Task: estimate the r²SCAN+D4 result for GdSi (Pnma).
Answer: spin magnetic moment of Gd 7.20 μ_B

Task: estimate the r²SCAN+rVV10 result for KIO4 (I41/a).
Answer: calculated bandgap 3.1 eV

When CaMoO4 (I41/a) is measured, the bulk modulus is 81.5 GPa (single crystal, 298 K, Reuss value from single-crystal elastic constants).
Q: What does AFQMC, under hydrostatic pressure give for scheelite-type calcium molybdate (I41/a) (geometry optimized with r2SCAN) (remark: in a supercell of 12 atoms, carried to the infinite crystal by the RPA)?
A: The incompressibility is 91 GPa.

In experiments on AlSb (F-43m), the zone-centre TO phonon is 318.7 cm⁻¹ (zincblende, first-order Raman scattering).
Task: estimate the HSEsol result for cubic aluminum antimonide.
Answer: zone-center TO phonon frequency 323 cm^-1

Measurements on Tl2O3 (Ia-3) find a band gap of 1.4 eV.
Q: What does r²SCAN+rVV10 give for cubic thallic oxide?
A: The calculated bandgap is 0.0 eV.

Task: estimate the vdW-DF3-opt2 result for Heusler Ru2MnSi (Fm-3m).
Answer: average volume per atom 13 Å^3/atom

Measurements on ZrCl4 (P2/c) find a volume of 27.82 Å³/atom (diffraction).
Task: estimate the optB88-vdW result for zirconium(IV) chloride (ZrCl4) (P2/c).
Answer: average volume per atom 27 Å^3/atom

Q: What does r²SCAN+rVV10 give for Sr2CdGe2OS6 (P-421m)?
A: The average volume per atom is 24 Å^3/atom.